Calculated properties

Crystal & Symmetry & System & lab value & Method & Remark & Result \\
\hline
Zn5STe4 & R3m & +2.4% biaxial strain in the (0001) plane & - & vdW-DF-C09 & - & hole effective mass m$_{h}$* harmonically averaged over directions 0.220 mₑ \\
YSc2In2N5 & R3m & - & - & PET-OMAD-S+D3(BJ) (machine-learned potential) & - & volume 12.0 Å^3/atom \\
Co$_{3}$Ag$_{2}$ & R-3m & - & - & r²SCAN & doubtful: it includes the strain energy of another functional's geometry & formation energy 0.26 eV/atom \\
ZnMgTe$_{2}$ & P-4m2 & under biaxial strain of +3% in the (001) plane & - & PBEsol & without LO-TO splitting & highest phonon wavenumber at q = 0 (without LO–TO splitting) 260 cm⁻¹ \\
AlSbO$_{4}$ (aluminum antimonate) & P3$_{1}$21 & - & - & PBEsol & - & theoretical density 3.838 g/cm³; mean nearest-neighbor separation 1.781 Å; length of lattice vector a 5.192 Å; unit-cell parameter c 11.83 Å; avg. NN distance at the Sb site (4 neighbors) 1.883 Å \\
Al$_{3}$AsSb$_{2}$ & Imm2 & (001)-plane biaxial strain: +2.4%, cell clamped out of plane & - & PET-OMat-S (machine-learned potential) & - & elastic strain energy 11.68 meV/atom; mean in-plane stress σ$_{∥}$ (positive = tensile) 2.648 GPa \\
CdAu$_{6}$Li & P4/mmm & +1.5% [110]/[001] shear strain & - & SevenNet-0 (machine-learned potential) & - & elastic strain energy 0.058 meV/atom; shearing stress (τ) 0.071 GPa \\
TaHf$_{2}$Y & Pmm2 & - & - & PBE & - & largest Y–ligand distance in the first coordination shell 3.291 Å \\
Sc$_{2}$GeSiO$_{7}$ & Cm & - & - & rigid-ion Morse (force field) & - & volume 12.1 Å^3/atom \\
Zr$_{2}$ScC$_{3}$ & I4/mmm & under biaxial strain of +4.5% in the (110) plane & - & PBE & - & mean density of states in a window of roughly ±0.2 eV centred on E$_{F}$ 0.336 states/eV per atom \\
CuGeO2 & P4/nmm & - & - & LDA & - & volume 12.5 Å^3/atom \\
TaSbO$_{5}$ & Pmc2$_{1}$ & - & - & PET-MAD-S 1.6 (machine-learned potential) & without LO-TO splitting & highest phonon wavenumber at q = 0 (without LO–TO splitting) 976 cm⁻¹ \\
zinc-blende silicon carbide & - & [001] axis strained uniaxially by +1% & unstrained SiC (F-43m): volume = 10.35 Å³/atom (diffraction) & Tersoff (force field) & - & volume 10.1 Å^3/atom \\
Al$_{3}$P$_{2}$As & P3m1 & - & - & HSE06 & - & calculated VBM–CBM gap 2.07 eV \\
GeGa$_{2}$Te$_{4}$ & I-4m2 & using the GeSc$_{2}$Te$_{4}$ cell parameters & - & PBEsol & - & mean nearest-neighbor separation 2.822 Å; avg. NN distance at the Ga site (6 neighbors) 2.878 Å \\
BaCrO3 & Pm-3m & on the lattice of BaMoO3 & - & LDA & - & elastic stiffness c12 103.5 GPa; elastic stiffness c44 117.8 GPa; Hill-averaged Poisson ratio 0.275 \\